Computed values

r²SCAN+rVV10 run on Ga2In4As3Sb3 (C2, No. 5) (remark: doubtful: the gap is so narrow that the bands may be crossed or inverted) finished: calculated band gap = 0.05 eV
PBE run on Cu5In3O4 (Pm, No. 6) (remark: doubtful: the gap is so narrow that the bands may be crossed or inverted) finished: calculated band gap = 0.14 eV
HSE03 run on Pb3Mg2Se5 (I4/mmm, No. 139), -0.8% uniaxial deformation along [100] finished: calculated band gap = 0.92 eV
LDA run on Cu3Sn5O8 (P4mm, No. 99) finished: calculated band gap = 0.00 eV
rev-vdW-DF2 run on SnReTe4 (P-6m2), at 4 GPa finished: calculated band gap = 0.00 eV
LDA (VWN) run on PtTaGe (P4/nmm, No. 129), under 4 GPa pressure finished: calculated band gap = 0.00 eV
LDA run on WTaSe2Te2 (P3m1, No. 156) finished: calculated band gap = 0.00 eV
PBEsol run on Pd2Ni2GeSi3 (Pm), +2% biaxial strain in the (001) plane finished: calculated band gap = 0.00 eV
HSE06@PBE run on Mo4SSe7 (Pm), -2.4% uniaxial strain along [100] finished: calculated band gap = 1.19 eV
PBE+D3(BJ) run on ZrCl3 (P63/mcm, No. 193), +1.5% strain along the [1-100] axis, no transverse cell relaxation finished: calculated band gap = 0.00 eV
HSE06@PBE run on SnS2 (Fd-3m, No. 227) finished: calculated band gap = 2.02 eV; vs expt.: SnS2 (2H, P-3m1): band gap = 2.2 eV (indirect)
r²SCAN+rVV10 run on PtRu (P4/mmm, No. 123) finished: calculated band gap = 0.00 eV
RPBE run on NaOH (Pbcm, No. 57) finished: calculated band gap = 3.32 eV
PBEsol run on Ge2SbInTe5 (P3m1, No. 156) finished: calculated band gap = 0.00 eV
PBE run on Ta2O5 (Cm, No. 8), +3% uniaxial deformation along [001] finished: calculated band gap = 2.97 eV; vs expt.: unstrained Ta2O5 (phase not stated): band gap = 3.9 eV
HSE06@PBE run on PbCdS2 (Cm), -1.5% uniaxial strain along [001] finished: calculated band gap = 1.60 eV
PBE+D3(BJ) run on Al2SbBr (Cm, No. 8) finished: calculated band gap = 0.40 eV
PBEsol0 run on tetragonal HgCu2I4 finished: calculated band gap = 2.12 eV; vs expt.: HgCu2I4 (I-42m): band gap = 1.96 eV (film, optical measurement)
LDA (VWN) run on PbCuSTe (R3m, No. 160) finished: calculated band gap = 0.00 eV
HSE06@PBE run on Sn2KBr5 (I4/mcm, No. 140) finished: calculated band gap = 3.09 eV
revPBE run on In2CaLi (F-43m, No. 216) finished: calculated band gap = 0.00 eV
HSE06@PBE run on MoWSeTe3 (P3m1, No. 156), under biaxial strain of +1% in the (0001) plane (remark: doubtful: the step to a band edge, which was taken from another method's bands, may not hold here) finished: calculated band gap = 1.01 eV
LDA run on WTe2 (Pmn21), -2.4% biaxial strain in the (001) plane finished: calculated band gap = 0.00 eV; vs expt.: WTe2 (1T' monolayer, Pmn21): band gap = 0.06 eV (monolayer, film, doped, ARPES)
HSE06@PBE run on SiGe5N8 (R-3m, No. 166), under +4.5% shear between [11-20] and [1-100] finished: calculated band gap = 2.97 eV
HSEsol run on Hf8O13 (R-3, No. 148), lattice fixed to that of Ti8O13 finished: calculated band gap = 0.61 eV
HSE06@PBE run on In2GeSiO7 (Cm, No. 8) finished: calculated band gap = 4.25 eV
GLLB-SC run on AlGaN2 (P3m1, No. 156), under biaxial strain of +4.5% in the (0001) plane finished: calculated band gap = 3.61 eV
LDA run on GaInSb2 (P3m1, No. 156), lattice fixed to that of InAlSb2 finished: calculated band gap = 0.00 eV; vs expt.: unstrained Ga0.5In0.5Sb (alloy, F-43m): band gap = 0.43 eV
LDA run on Ge8SSe7 (Pm) finished: calculated band gap = 0.61 eV
HSE06@PBE run on MgSn5O6 (Cm) finished: calculated band gap = 1.25 eV
PBEsol run on Bi3InSc2 (P-6m2, No. 187) finished: calculated band gap = 0.00 eV
PBE run on BiYBa2O6 (P4/mmm, No. 123) finished: calculated band gap = 0.55 eV